Crystal, Space group, System, Theory, Remark, Result, expt.
double perovskite strontium aluminum niobate, -, "uniaxially strained by +4.5% along [111], zero transverse strain", r2SCAN+D3(BJ)+SOC, -, strain energy Es 24.79 meV/atom; uniaxial normal stress (compression negative) 14.50 GPa, -
cubic BaSr3Pd, Pm-3m, -, HSE06, doubtful: it includes the strain energy of another functional's geometry, formation energy from the elements -0.32 eV/atom, -
15R-silicon carbide, -, ε_biax = +0.8% in the (11-20) plane, non-SCC DFTB (tight binding), -, average volume per atom 10.7 Å³/atom, unstrained SiC (P3m1): volume = 10.35 Å³/atom (diffraction)
trigonal HfZrTiTe6, P312, -, OFR2, doubtful: it includes the strain energy of another functional's geometry, formation energy from the elements -0.88 eV/atom, -
Hf4Ta4Se3S, I4mm, -, rVV10, -, average volume per atom 20.2 Å³/atom, -
tetragonal Cd2ScGe, P4/mmm, -, rVV10, -, formation energy from the elements -0.30 eV/atom, -
monoclinic Fr2K3Cl5, C2/m, -, PET-MAD-S 1.6 (machine-learned potential), without LO-TO splitting, highest-frequency Γ mode without LO–TO splitting 169 cm^-1, -
monoclinic BaSO3 (barium sulfite), P2_1/m, in the BaSeO3 lattice, r2SCAN, -, mean nearest-neighbour (NN) spacing 1.794 angstrom; ⟨d⟩ from the S site to its 3 NNs 1.538 angstrom, -